Simulation summary

1. Sm2O3 in P-3m1: DFT (LDA) net magnetic moment 2.0 μB/atom
2. B4P2AsSb in Pmm2: DFT-PBEsol lowest optical phonon at the zone centre (negative if imaginary) 134.0 cm⁻¹
3. Sr2CoTeO6 in I4/m, no. 87: DFT-HSE06 largest spin moment on one atom 2.591 μB; vs experimental value: Sr2CoTeO6 (P21/c): ordered moment = 2.15 μB (for Co, at 2.9 K, by neutron diffraction, on a powder)
4. Sn3SSeTe in P3m1: DFT (LDA) (remark: without LO-TO splitting) highest zone-center phonon frequency 201 cm-1
5. Ta3Nb2C5 in Cm, no. 8: DFT-PBEsol density 11.57 g/cm³, mean distance to the nearest neighbour 2.250 Å, lattice constant a 12.58 Å, lattice constant b 3.024 Å, lattice constant c 5.961 Å, β of the conventional cell 94.03 °
6. Mo2S3Se, sheet, +1.5% uniaxial strain along a shortest lattice vector, other dimensions held: GFN1-xTB (tight binding) mean electron effective mass 0.54 m_e
7. CuAu-ordered Ga2AsSb in P-4m2: DFT-HSE06 calculated smallest direct gap 0.469 eV; vs experimental value: GaAs0.5Sb0.5 (alloy, F-43m): band gap = 0.81 eV
8. Sc2H3Br3 in R32, no. 155: r²SCAN+D3(BJ) mean electronic relative permittivity 5.861, long-wavelength refractive index (mean over directions) 2.421, birefringence (extraordinary less ordinary index) -0.035
9. rock-salt vanadium monoxide in Fm-3m, no. 225: DFT-r2SCAN (remark: not the ground state) density of states within about 0.2 eV of the Fermi level 0.340 states/eV per atom, mean Fermi velocity 1.635 10⁵ m/s, spin polarisation near the Fermi level 64.43 %, largest spin moment on one atom 2.603 μB
10. HfSn2GeO8 in Cmm2, no. 35: DFT (LDA) formation energy -2.4 eV/atom
11. Y2Ge2Te5 in P-3m1, no. 164, P-3m1 configuration, 43% heteroatomic pairs: rVV10 density 5.468 g/cm³, mean distance to the nearest neighbour 2.988 Å, lattice constant a 4.322 Å, lattice constant c 36.09 Å
12. rock-salt lanthanum phosphide in Fm-3m, no. 225, +3% biaxial strain parallel to (001): PBEsol+SOC (remark: doubtful) density of states within about 0.2 eV of the Fermi level 0.101 states/eV per atom
13. scandium aluminate perovskite in Pnma, no. 62: DFT-PBE calculated smallest direct gap 4.853 eV
14. Cd2ZnTe3 in P6_3mc, no. 186: MACE-MPA-0 (machine-learned potential) formation energy -0.5 eV/atom
15. Al7P6As in Cm, no. 8: r²SCAN+D3(BJ)-ATM (remark: doubtful) mean electron effective mass 0.32 m_e
16. α-vanadium(V) oxide, at 5 GPa: r²SCAN+rVV10 (remark: doubtful: it includes the strain energy of another functional's geometry) enthalpy relative to the I4/mmm structure -313.9 meV/atom
17. Li2IrMoO6 in R3: PET-OMat-S (machine-learned potential) lowest optical phonon at the zone centre (negative if imaginary) 140.1 cm⁻¹
18. Cd2ZnN2 in I4/mmm, no. 139, [110] axis strained uniaxially by -0.75%: PET-OMAD-S (machine-learned potential) volume 14 Å³/atom
19. B2 WMo: DFT-PBEsol (remark: without LO-TO splitting) highest zone-center phonon frequency 189 cm-1
20. InGaSe2, isolated sheet, -1.5% in-plane biaxial strain: DFT-PBE (remark: doubtful) hole mass (harmonic mean over directions) 0.334 m_e
21. ZrTiN2 in C2/m, no. 12: DFT-PBE volume 11 Å³/atom
22. In5P4As in R3m, no. 160: vdW-DF-cx volume 27 Å³/atom
23. V2MoP12 in C2/c: DFT-PBE volume 16 Å³/atom
24. Mg3CuCl8, isolated sheet, +1.6% in-plane biaxial strain: DFT-PBEsol net magnetic moment 0.1 μB/atom
25. BaSrTi2O6 in Pmm2: DFT-PBE formation energy -3.1 eV/atom
26. W3MoS8 in P-6m2, -3% biaxial strain in the (0001) plane: PBE+D3(BJ) static dielectric constant 12
27. CGeSi in Imma: DFT-PBEsol formation energy 0.7 eV/atom
28. CrMoC2 in P4/mmm, no. 123: DFT-r2SCAN calculated band gap 0.0 eV
29. Ta4MoS10, isolated sheet: DFT-PBEsol density of states within about 0.2 eV of the Fermi level 0.495 states/eV per atom
30. L10 AuAg, [100] axis strained uniaxially by +1.5%: MACE-MPA-0 (machine-learned potential) (remark: without LO-TO splitting) highest zone-center phonon frequency 138 cm-1
31. silver gallium oxide (AgGaO2) in R3m, no. 160: DFT-PBEsol (remark: doubtful) density of states within about 0.2 eV of the Fermi level 0.189 states/eV per atom
32. Ga4P2AsSb in P-42m, no. 111, at the lattice parameters of In4P2AsSb: GFN1-xTB (tight binding) shear modulus (Hill average) 23.99 GPa, Young's modulus (Hill average) 55.57 GPa, elastic constant C11 53.81 GPa, elastic constant C12 14.19 GPa, elastic constant C13 13.20 GPa, elastic constant C33 55.09 GPa